Simulation summary

| Compound | Symmetry | Case | Method | Remark | V/N [Å^3/atom] | measured |
|---|---|---|---|---|---|---|
| orthorhombic Al4Pt | Ccce, orthorhombic | - | DFT (PBE) | - | 17.9 | - |
| tetragonal B2InSbSc6 | P4/mmm, tetragonal | - | DFT (PBEsol) | - | 19.5 | - |
| cubic KF (potassium fluoride) | Fm-3m, cubic | - | DFT (LDA) | - | 17.1 | volume = 19.11 Å³/atom (diffraction) |
| tetragonal ordered AlAs0.5P0.5 | P-4m2, tetragonal | - | PBE+D3(BJ) | - | 21.5 | - |
| orthorhombic AlLiO6Ti2 | Pmm2, orthorhombic | external pressure of 6 GPa | DFT (PBE) | - | 10.8 | - |
| CuBiBr2I2 | P2/m | at 1.5 GPa | MACE-MPA-0+D3(BJ) (machine-learned potential) | - | 29.8 | - |
| rhombohedral CdSnN2 (cadmium tin nitride) | R3m, rhombohedral | - | DFT (PBE) | - | 16.7 | - |
| zinc-blende cadmium selenide | F-43m, cubic | - | PBE+D3(BJ) | - | 28.6 | CdSe (P63mc): volume = 28.05 Å³/atom (diffraction) |
| tetragonal bismuthyl iodide | P4/nmm, tetragonal | - | PBE+D3(BJ) | - | 24.3 | volume = 24.16 Å³/atom (diffraction) |
| CsBr2F | P4/mmm | - | DFT (PBEsol) | - | 32.5 | - |
| Pb2Mn3O8 | R-3m | - | PBE+U | - | 14.1 | - |
| trigonal Ga4InN6Sc | P3m1, trigonal | - | MACE-MPA-0 (machine-learned potential) | - | 12.8 | - |
| orthorhombic Ag4Al3Cu3 | Amm2, orthorhombic | external pressure of 10 GPa | PET-MAD-S 1.6 (machine-learned potential) | - | 13.7 | - |
| orthorhombic germanium monotelluride | - | - | DFT (LDA) | doubtful | 24.9 | GeTe (Fm-3m): volume = 26.81 Å³/atom (diffraction) |
| tetragonal GaTaO4 (gallium tantalate) | I4_1/amd, tetragonal | - | PET-OMAD-S (machine-learned potential) | - | 11.0 | - |
| orthorhombic Ba2O6TiZr | Pmm2, orthorhombic | biaxially strained by +3% in the (001) plane | DFT (PBE) | - | 14.8 | - |
| YGaO3 | P63/mmc | at 3 GPa | PET-OMat-S+D3(BJ) (machine-learned potential) | - | 12.3 | - |
| tetragonal AsO6Pb2Ta | P4/mmm, tetragonal | external pressure of 8 GPa | PET-OMAD-S (machine-learned potential) | - | 12.8 | - |
| tetragonal SrN2 (strontium diazenide) | I4/mmm, tetragonal | - | DFT (PBE) | - | 15.6 | - |
| CaMgGe2Si2 | R3m | - | DFT (PBEsol) | - | 21.0 | - |
| Ga3AlP4 | Amm2 | -1.5% biaxial strain in the (001) plane | PET-OMat-S (machine-learned potential) | - | 20.5 | - |
| rhombohedral ordered Si0.5Ge0.5 | R-3m, rhombohedral | biaxially strained by +1.5% in the (0001) plane | MACE-MPA-0 (machine-learned potential) | - | 22.2 | - |
| tetragonal AlNaSi | P4/nmm, tetragonal | biaxially strained by -0.5% in the (110) plane | DFT (LDA) | - | 19.8 | unstrained AlNaSi (P4/nmm): volume = 21.03 Å³/atom (diffraction) |
| tetragonal SrZrO3 (strontium zirconium oxide) | P4/mbm, tetragonal | - | DFT (PBEsol) | - | 13.7 | SrZrO3 (Pnma): volume = 13.79 Å³/atom (diffraction) |
| rhombohedral ordered Mg0.2Zn0.8S | R3m, rhombohedral | uniaxial strain ε = -2.4% along [11-20] | DFT (r2SCAN) | - | 19.9 | - |
| Heusler Rh2MnSn | Fm-3m | - | TPSS | - | 15.2 | volume = 15.20 Å³/atom (diffraction) |
| tetragonal ordered Ga0.5Al0.5P | P-4m2, tetragonal | biaxially strained by -1% in the (001) plane | DFT (PBE) | - | 20.6 | - |
| rhombohedral AlInO3 | R-3c, rhombohedral | - | DFT (PBEsol) | - | 9.9 | - |
| hexagonal PtTe | P6_3mc, hexagonal | - | DFT (PBEsol) | - | 25.8 | PtTe (P63/mmc): volume = 19.93 Å³/atom (diffraction) |
| calcite-type titanium borate | R-3c, rhombohedral | - | PET-OMat-S (machine-learned potential) | - | 9.6 | volume = 9.42 Å³/atom (diffraction) |
| orthorhombic IrRu3 | Cmmm, orthorhombic | external pressure of 4 GPa | DFT (r2SCAN) | - | 14.2 | - |
| orthorhombic Ti2W3 | Fmmm, orthorhombic | - | DFT (PBE) | - | 16.2 | - |